Crystal & Space group & Case & Method & Remark & Result & measured \\
\hline
Mg2SiO4 & Pbam & - & PBE+D4 & - & theoretical smallest direct gap 4.802 eV & Mg2SiO4 (forsterite, Pnma): band gap = 8.7 eV (300 K, normal-incidence specular reflectance) \\
ordered AlP$_{0.25}$As$_{0.75}$ & P3m1 & - & PET-OMat-S (machine-learned potential) & - & lowest optical phonon at the zone centre (negative if imaginary) 60.36 cm⁻¹ & - \\
WMo$_3$S$_4$Se$_4$ & P3m1 & +2% biaxial strain in the (0001) plane & r2SCAN+D3(BJ) & doubtful: the gap is so narrow that the bands may be inverted & electron effective mass 0.55 m_e & - \\
VTiGe$_2$ & Immm & - & PBE & - & volume 15.4 Å³/atom & - \\
PbMg$_3$Se$_2$Te$_2$ & R3m & - & r²SCAN & - & theoretical band gap 1.08 eV & - \\
RuCoNi$_2$Al$_4$ & R$\bar{3}$m & - & revPBE & - & magnetic moment 0.15 μB/atom & - \\
WSSe & Cm & +3% uniaxial strain along [010], other dimensions held & HSE06@PBE & - & theoretical band gap 1.30 eV & WSSe (P3m1): optical gap = 1.84 eV (film, 1 layer, photoluminescence band centre) \\
NbTiSiGe & Pmmm & at 2.5 GPa & PBEsol & - & volume 15.3 Å³/atom & - \\
LiZnPSe$_4$ & I$\bar{4}$ & - & mBJ & - & theoretical band gap 2.25 eV & - \\
Ni$_3$Al$_4$ & C2/m & - & PBEsol & - & formation energy -0.51 eV/atom & - \\
MnSbO$_3$ & C2/c & spins ferromagnetic & PBE & - & lattice constant a 9.504 Å; lattice constant b 5.790 Å; lattice constant c 9.871 Å; density 5.775 g/cm³; mean distance to the nearest neighbour 1.990 Å; β of the conventional cell 107.9 ° & - \\
Ge$_2$Sb$_2$S$_5$ & Cm & - & PBEsol & - & formation energy -0.25 eV/atom & - \\
Ba$_2$SrZr$_3$O$_9$ & P$\bar{3}$m1 & - & HSE06@PBE & - & theoretical band gap 5.03 eV & - \\
CuO & P4$_2$/mmc & +1.5% uniaxial strain along [001] & PBE & - & mean transverse strain -0.635 % & - \\
CuPt-type In$_{0.5}$Ga$_{0.5}$As & - & +4.5% biaxial strain in the (0001) plane, other dimensions held & PBE+D3(BJ) & - & energy relative to the unstrained cell 41.95 meV/atom; mean in-plane stress, positive in tension 5.219 GPa & - \\
Y2Ti2O5S2 & I4/mmm & at 12 GPa & PBEsol & doubtful & static dielectric constant 23.4 & - \\